Simulation summary

Within optB88-vdW, rhombohedral SrAu$_2$Al in No. 166 is found to have a formation energy of -0.71 eV/atom. Mg2GeO4 in P-3m1 was studied in AM05 (remark: doubtful: it includes the strain energy of another functional's geometry), where its formation energy equals -2.24 eV/atom. monoclinic Nb$_4$V$_3$WAl$_4$ in No. 10 was studied in SCAN (remark: doubtful: it includes the strain energy of another functional's geometry), where its formation energy equals -0.23 eV/atom. Within PET-OMAD-S+D3(BJ) (machine-learned potential), orthorhombic ordered In$_{0.4}$Ga$_{0.4}$Al$_{0.2}$N in No. 44 is found to have a formation energy of -0.56 eV/atom. Within GAM, tetragonal SrRuP in No. 129 is found to have a formation energy of -0.66 eV/atom. rhombohedral NaPt$_2$Se$_3$ in No. 166 was studied in vdW-DF2, where its formation energy equals -0.56 eV/atom. Within r2SCAN+rVV10, orthorhombic Ca$_3$YLu$_2$Co$_6$ in No. 65 is found to have a formation energy of 0.30 eV/atom. monoclinic TaNb$_3$Pt in No. 8 was studied in DFT (r2SCAN), where its formation energy equals -0.30 eV/atom. monoclinic Li$_3$BrICl in No. 9 was studied in DFT (r2SCAN), where its formation energy equals -1.79 eV/atom. Within vdW-DF3-opt1, tetragonal Ta$_4$MoPd in No. 123 (remark: doubtful: it includes the strain energy of another functional's geometry) is found to have a formation energy of -0.13 eV/atom. Within SCAN, hexagonal KNbS$_2$ in No. 187 (remark: doubtful: it includes the strain energy of another functional's geometry) is found to have a formation energy of -1.42 eV/atom. Within DFT (r2SCAN), tetragonal Co$_5$Al$_4$Pb in No. 123 is found to have a formation energy of -0.20 eV/atom. tetragonal La$_2$YGa in No. 123 was studied in PET-OMAD-S (machine-learned potential), where its formation energy equals -0.32 eV/atom. Within DFT (r2SCAN), monoclinic ordered RhAsSe$_{0.75}$S$_{0.25}$ in No. 8 is found to have a formation energy of -0.66 eV/atom. MoPdNi4 in F-43m was studied in PET-OMat-S (machine-learned potential), where its formation energy equals -0.06 eV/atom. Within r2SCAN+SOC, orthorhombic Ag$_3$Cl$_2$At in No. 44 is found to have a formation energy of -0.41 eV/atom. Within DFT (PBEsol), InAlGa2Sb4 in I-4 is found to have a formation energy of -0.10 eV/atom. trigonal W$_2$Nb$_4$C$_5$Si in No. 156 was studied in hybrid DFT (HSE06) (remark: doubtful: it includes the strain energy of another functional's geometry), where its formation energy equals -0.21 eV/atom. HfZrTiS2Se4 in No. 8 was studied in optPBE-vdW, where its formation energy equals -1.42 eV/atom. hexagonal TiRh$_3$ in No. 194 was studied in DFT (LDA) (remark: doubtful: it includes the strain energy of another functional's geometry), where its formation energy equals -0.62 eV/atom. Within DFT (r2SCAN), rhombohedral LaBiFe$_2$O$_6$ in No. 155 is found to have a formation energy of -2.04 eV/atom. Within DFT (LDA), orthorhombic ordered In$_{0.75}$Al$_{0.25}$P$_{0.75}$Sb$_{0.25}$ in No. 25 is found to have a formation energy of -0.23 eV/atom. monoclinic LaSeO$_3$Cl in No. 11 was studied in MACE-MPA-0+D3(BJ) (machine-learned potential), where its formation energy equals -2.24 eV/atom. Within mBEEF, orthorhombic Hf$_2$TaSn in No. 40 is found to have a formation energy of -0.18 eV/atom. Within SevenNet-l3i5 (machine-learned potential), monoclinic Ti$_2$Pt$_3$ in No. 12 is found to have a formation energy of -0.95 eV/atom. tetragonal Zr$_2$MoAg in No. 123 was studied in MACE-MPA-0 (machine-learned potential), where its formation energy equals -0.09 eV/atom. hexagonal Sc$_3$PdAl$_3$Si$_2$ in No. 189 was studied in hybrid DFT (HSE06) (remark: doubtful: it includes the strain energy of another functional's geometry), where its formation energy equals -0.89 eV/atom. V3Si in Pm-3m was studied in MS-B86bl, where its formation energy equals -0.35 eV/atom. Experimentally, V3Si (Pm-3n) has a formation enthalpy of -163.3 kJ/mol (powder, 298.15 K, fluorine bomb combustion calorimetry). trigonal ZrW$_2$S$_2$Se$_4$ in No. 164 was studied in DFT (r2SCAN) (remark: doubtful: it includes the strain energy of another functional's geometry), where its formation energy equals -0.73 eV/atom. tetragonal Ta$_4$WRu in No. 123 was studied in DFT (r2SCAN), where its formation energy equals -0.25 eV/atom. cubic Ga$_4$PN$_3$ in No. 221 was studied in DFT (PBEsol), where its formation energy equals 0.24 eV/atom. Within WC, tetragonal Ag$_2$HgSnSe$_4$ in No. 121 (remark: doubtful: it includes the strain energy of another functional's geometry) is found to have a formation energy of -0.19 eV/atom.